According to HSE06, Ca2LaYCu2Se6 in Pm has a formation energy per atom of -1.73 eV/atom.
At the LDA level, Fe9Co2Ni in P4/mmm shows a bulk modulus B<sub>0</sub> of 231 GPa.
At the PBEsol level, Sc<sub>2</sub>SnO in No. 194 shows a formation energy per atom of -1.86 eV/atom.
At the PBEsol level, NaYIn<sub>2</sub>Br<sub>6</sub> in No. 146 shows an electron effective mass m* of 1.18 mₑ.
At the LAK level, CoV in No. 221 (ε_[110] = -1%, uniaxial) shows a net spin moment of 0.99 μB/atom.
At the HSE06 level, PbGe<sub>3</sub>Te<sub>4</sub> in No. 160 (P = 1 GPa) shows a computed smallest valence-to-conduction band gap at the same k-point of 0.921 eV and a median of the energy distribution of optical transitions of 2.513 eV.
According to PBE0, CdHg3Te4 in I-42m has a computed electronic band gap of 0.83 eV.
According to HSE06, Sc<sub>2</sub>GeO<sub>4</sub> in No. 227 (P = 8 GPa) has a unit-cell edge length a of 8.883 Å, a mass density of 4.293 g/cm³, a mean nearest-neighbour distance of 2.107 Å, a shortest center-to-vertex distance in the Sc coordination polyhedron of 2.101 Å, a distance from Sc to its farthest first-shell neighbor of 2.101 Å and a volumetric change of -4.918 %.
At the HSE06 level, Rh3CuAl4 in P4/mmm shows a formation energy per atom of -1.08 eV/atom.
At the PBEsol level, Sn<sub>3</sub>O<sub>4</sub> in No. 55 shows a bulk modulus B<sub>0</sub> of 42 GPa.
According to HISS, VTe<sub>2</sub> in No. 164 has a maximum atom-resolved spin moment of 2.000 μB.
According to DD-r2SCANH, Mo<sub>2</sub>SSe<sub>3</sub> in No. 156 has a computed electronic band gap of 1.18 eV.
According to PBEsol, In<sub>2</sub>SnN in No. 194 has an average volume per atom of 19.7 Å3/atom.
According to PBEsol, CsRbMg<sub>2</sub>Bi<sub>2</sub> in No. 99 has a unit-cell edge length a of 4.966 Å, a lattice parameter c of 8.860 Å, a mass density of 5.206 g/cm³ and a mean nearest-neighbour distance of 3.258 Å.
At the PBEsol level, Ni3Te4 in R-3m shows a mass density of 8.319 g/cm³, a mean nearest-neighbour distance of 2.562 Å, a unit-cell edge length a of 3.711 Å, a lattice parameter c of 34.47 Å and a mean Ni-site bond distance (CN = 6) of 2.600 Å.
According to r²SCAN, Ga<sub>4</sub>Al<sub>3</sub>N<sub>4</sub>As<sub>3</sub> in No. 160 has an average volume per atom of 15.7 Å3/atom.
At the LDA level, Rb<sub>2</sub>KCu<sub>3</sub>Bi<sub>2</sub> in No. 166 shows a computed smallest valence-to-conduction band gap at the same k-point of 1.156 eV.
At the DD-r2SCANH level, Ga<sub>4</sub>AlP<sub>5</sub> in No. 119 (P = 3 GPa) shows an optical absorption threshold at 10 per micron of 3.741 eV, a reflectance R at λ = 589 nm of 26.05 %, a RI at 589 nm of 3.085, an Im(ñ) at 589 nm of 0.000 and an Im(ñ) at 193 nm of 3.042.
According to SevenNet-0 (machine-learned potential), ZrFe<sub>2</sub>Ge in No. 225 (remark: without LO-TO splitting) has an ω<sub>max</sub>(Γ) of 194 cm-1.
At the rev-vdW-DF2 level, HBr phase III (biaxially strained by +1.2% in the (001) plane) shows a hole conductivity effective mass (directional harmonic mean) of 1.221 mₑ, a ΔE vs. the undeformed cell of 0.084 meV atom⁻¹ and an avg. in-plane stress (+ = tension) of 0.113 GPa.
According to r²SCAN, ScAgTeSe in No. 10 has a mean Sc-site bond distance (CN = 8) of 2.989 Å.
According to r2SCAN+SOC, Cu<sub>7</sub>Cd in No. 225 (at the lattice parameters of Cu<sub>7</sub>In) has a density of states N(E) averaged over approximately E<sub>F</sub> ± 0.2 eV of 0.302 states/eV per atom.
According to PET-OMAD-S (machine-learned potential), Mo<sub>3</sub>WTi<sub>2</sub>C<sub>6</sub> in No. 164 has a second-order elastic constant C<sub>44</sub> of 179.6 GPa, a VRH Poisson's ratio of 0.291, an aggregate compressional wave velocity V<sub>P</sub> of 7.442 km/s, a v<sub>t</sub> (polycrystal) of 4.043 km/s and an elastic Debye temperature θ<sub>D</sub> of 621.9 K.
As measured, C22H18O2 (P-1) at ambient pressure has a volume of 9.35 Å³/atom (100 K, diffraction). At the CHGNet 0.3.0+D3(BJ) (machine-learned potential) level, C<sub>22</sub>H<sub>18</sub>O<sub>2</sub> in No. 2 (P = 0.5 GPa) (remark: doubtful: it relaxed to a cell whose proportions differ from the given one's by over 8%) shows an average volume per atom of 8.4 Å3/atom.